Simulation summary

* MgSc$_{2}$Co (P4/mmm, tetragonal), (110) surface plane, thickness t = 6.6 Å: HSE06 net spin moment 0.1 Bohr magnetons per atom
* Hf$_{5}$ZrFeSn$_{2}$ (Amm2, orthorhombic): r2SCAN+rVV10 average volume per atom 20 Å3/atom
* Zr$_{8}$Sn$_{2}$C$_{4}$SbAs (Imm2, orthorhombic): r²SCAN average volume per atom 18 Å3/atom
* SrMgPdSi$_{2}$ (I$\bar{4}$m2, tetragonal), neutral Pd vacancy, 25-atom cell, chemical potentials of the pure elements: LDA (remark: doubtful: it includes the strain energy of another functional's geometry) energy of formation 2.2 eV
* LiSrSb (P4/nmm, tetragonal): HSE12 average volume per atom 28 Å3/atom; vs expt.: LiSrSb (Pnma): volume = 27.29 Å³/atom (diffraction)
* KMnTe2 (I-4m2), (100) surface, 8.5 Å film: vdW-DF-C09 density of states N(E) averaged over approximately E$_{F}$ ± 0.2 eV 0.356 states/eV per atom, spin polarization P close to the Fermi level 54.22 %, largest local magnetic moment (spin contribution) 4.012 μ_B
* rubidium hexachlorotellurate (I4/m, tetragonal), (101) surface plane, thickness t = 5.9 Å: GGA-PBEsol ionization energy 6.2 eV
* Ba4SnPbBi5 (Pm): SG4 (remark: doubtful: it includes the strain energy of another functional's geometry) ΔH$_{f}$ -0.7 eV per atom
* BaPtBi$_{3}$ (Pmn2$_{1}$, orthorhombic), (010) surface plane, thickness t = 6.5 Å: HSE06 (remark: doubtful: it includes the strain energy of another functional's geometry) surface energy 0.3 J m⁻²
* MnCu$_{3}$Te$_{4}$ (P$\bar{4}$3m, cubic): PBEsol+DMFT highest long-lived on-site d-electron moment in the paramagnetic (PM) phase 3.154 μ_B, largest unscreened (instantaneous) d-shell local moment 3.444 μ_B
* CaPtSiGe$_{2}$ (I4mm, tetragonal), (100) surface plane, thickness t = 8.7 Å: r²SCAN (remark: doubtful) density of states N(E) averaged over approximately E$_{F}$ ± 0.2 eV 0.352 states/eV per atom
* TiPd$_{7}$ (I4/mmm, tetragonal), (100) surface plane, thickness t = 9.7 Å: optB88-vdW calculated band-gap energy 0.0 eV